DFT results

Q: What does HSE06 give for Ca4CdSe5 (R-3m)?
A: The theoretical band gap is 3.05 eV.

Q: What does HSE06 give for NH4(C2HO4)(C2H2O4)·2H2O (P-1)?
A: The theoretical band gap is 4.98 eV.
Experimentally, NH4(C2HO4)(C2H2O4)·2H2O (P-1) has an optical gap of 4.01 eV.

Task: estimate the HSE06 result for NiBa2N2 (I4/mmm).
Answer: theoretical band gap 1.89 eV

Task: estimate the r2SCAN result for CsSc3Se2O6F6 (P-3m1).
Answer: theoretical band gap 4.85 eV

Task: estimate the HSE06 result for CsWCl6 (C2/c).
Answer: theoretical band gap 1.31 eV

Task: estimate the r2SCAN result for TaNbW (C2/m).
Answer: theoretical band gap 0.00 eV

Task: estimate the r2SCAN result for Y3PdCu2Al3 (P-62m).
Answer: theoretical band gap 0.00 eV

Q: What does HSE06 give for C15H8ClNO2 (P-1)?
A: The theoretical band gap is 3.26 eV.

Task: estimate the HSE06 result for RhTlCs2Br6 (Fm-3m).
Answer: theoretical band gap 2.06 eV

Q: What does HSE06 give for Ca3FeN3 (Cmcm)?
A: The theoretical band gap is 1.55 eV.

Q: What does HSE06 give for ScPSe2S2 (P-1)?
A: The theoretical band gap is 1.97 eV.

Task: estimate the HSE06 result for Np2Na3SbTe6 (C2/m).
Answer: theoretical band gap 1.94 eV

Q: What does r2SCAN+rVV10 give for HfK2Se3 (C2/m)?
A: The theoretical band gap is 2.32 eV.

Q: What does HSE06 give for Ta2ZnSr3O9 (P-3m1)?
A: The theoretical band gap is 5.00 eV.

Task: estimate the HSE06 result for SnKP (R3m).
Answer: theoretical band gap 1.45 eV

Task: estimate the HSE06 result for CsSrPS4 (P21/m).
Answer: theoretical band gap 3.61 eV

Task: estimate the HSE06 result for Pb2AgTeO6 (R3).
Answer: theoretical band gap 0.41 eV

Q: What does r2SCAN give for AuPd8La3 (R3m)?
A: The theoretical band gap is 0.00 eV.

Task: estimate the HSE06 result for CeCs2AsS3Cl2 (Pnma).
Answer: theoretical band gap 3.02 eV

Task: estimate the HSE06 result for MoTaCa2O6 (P21/m).
Answer: theoretical band gap 2.35 eV

Task: estimate the r2SCAN result for MgCaSiO4 (Pnma).
Answer: theoretical band gap 5.68 eV

Task: estimate the r2SCAN+rVV10 result for CsGaBiH (P3m1).
Answer: theoretical band gap 0.11 eV

Task: estimate the HSE06 result for Ce2NiSiI2 (P3m1).
Answer: theoretical band gap 0.40 eV

Q: What does r2SCAN give for Rh3MgC (Pm-3m)?
A: The theoretical band gap is 0.00 eV.

Q: What does HSE06 give for Ca2GeN2 (P42/mbc)?
A: The theoretical band gap is 0.07 eV.

Q: What does HSE06 give for Rb3TbDy2O6 (C2/m) (remark: 4f levels left out)?
A: The theoretical band gap is 5.06 eV.

Q: What does HSE06 give for Sn3MnBr8 (R-3m)?
A: The theoretical band gap is 3.01 eV.

Task: estimate the HSE06 result for C14H12CuN8S2 (C2/c).
Answer: theoretical band gap 3.25 eV

Task: estimate the HSE06 result for Sr2O5S (C2/m).
Answer: theoretical band gap 4.54 eV

Task: estimate the HSE06 result for ZnRb4H6 (Cm).
Answer: theoretical band gap 4.11 eV

Q: What does HSE06 give for AgK3S2 (R-3c)?
A: The theoretical band gap is 3.39 eV.

Q: What does r2SCAN give for Al2Pd5Ca3 (P4/mbm)?
A: The theoretical band gap is 0.00 eV.